[PET-OMat-S (machine-learned potential)] CsCr2O6 [Fd-3m]: cell volume per atom = 13.6 Å3/atom
[GFN1-xTB (tight binding)] ordered Ga0.5Al0.5As [F-43m, No. 216]: cell volume per atom = 22.8 Å3/atom
[DFT-PBE] Ta2F [Fmmm]: cell volume per atom = 16.2 Å3/atom
[DFT-r2SCAN] β′-AgZn [Pm-3m, No. 221]: cell volume per atom = 15.5 Å3/atom; vs lab value: volume 15.72 Å³/atom (diffraction)
[DFT-PBE] LiBiTe2 [R-3m]: cell volume per atom = 30.0 Å3/atom
[DFT-PBE] Al16 Hf3 Sr3 [C2/m, No. 12]: cell volume per atom = 20.7 Å3/atom
[DFT-PBE] Ir3 La1 Si2 [P6/mmm, No. 191]: cell volume per atom = 17.1 Å3/atom
[PBE+U] F8 K1 Mn2 Rb1 [C2/m, No. 12]: cell volume per atom = 15.5 Å3/atom
[MACE-MPA-0 (machine-learned potential)] Hg1 Se1 Sn1 Te1 [Pmm2, No. 25]: cell volume per atom = 30.9 Å3/atom
[Buckingham (force field)] brookite TiO2 [Pbca], -0.5% biaxial strain in the (001) plane: cell volume per atom = 10.5 Å3/atom; vs lab value: unstrained TiO2 (Pbca): volume 10.72 Å³/atom (diffraction)
[r²SCAN+rVV10] Ge4 S1 Se2 Te1 [Pm, No. 6], uniaxial strain ε = -1.5% along [100]: cell volume per atom = 24.1 Å3/atom
[PET-OMat-S (machine-learned potential)] In1 Li1 Lu4 S8 [F-43m, No. 216]: cell volume per atom = 24.0 Å3/atom
[DFT (LDA)] Ag1 Ga1 O1 Te1 [R3m, No. 160], P = 2 GPa: cell volume per atom = 17.1 Å3/atom
[RPBE] SrHCl [P4/nmm]: cell volume per atom = 21.2 Å3/atom; vs lab value: volume 19.50 Å³/atom (diffraction)
[PET-OMat-S+D3(BJ) (machine-learned potential)] Hf1 Pt1 Si1 [Pnma, No. 62]: cell volume per atom = 15.7 Å3/atom; vs lab value: volume 15.91 Å³/atom (diffraction)
[PBE+D3(BJ)] NbWS2Se2 [P3m1]: cell volume per atom = 19.2 Å3/atom